Computed values

Calculations on Pb6SnTe7 (space group R-3m) with HISS yield a calculated smallest direct gap of 1.104 eV.
In the lab, MnNb2O6 (Pbcn) shows a volume of 11.73 Å³/atom (diffraction). With r2SCAN, we obtain for MnNb2O6 (space group C2/m) a volume per atom of 13 A^3/atom.
With HSE06, we obtain for In2GaNaI6 (space group #148) a lowest Γ-point phonon frequency excluding acoustic modes (imaginary reported as negative) of 33.81 cm-1.
Calculations on AgBiOSe (space group P4/nmm) with LDA yield a volume per atom of 18 A^3/atom.
Calculations on TiNa2Se3 (space group #44) with mTASK (remark: doubtful) yield a hole effective mass mh* harmonically averaged over directions of 1.366 m₀.
With MS1, we obtain for PdPtFeTa (space group #119) (-2% biaxial strain in the (001) plane) a net magnetization of 0.5 μB/atom.
With SevenNet-0 (machine-learned potential), we obtain for B3AlP3As (space group #38) a formation energy of -0.2 eV atom⁻¹.
With LDA, we obtain for Cu3Rh2Pt (space group P3m1) a volume per atom of 13 A^3/atom.